How well do first-principles methods describe C9H11NOS (P-1)?

### Volume
| source | value | notes |
|---|---|---|
| r2SCAN+rVV10 | 9.29 Å³/atom | calculated |
| lab | 10.03 Å³/atom | 223 K, diffraction |
| lab | 10.15 Å³/atom | 296 K, diffraction |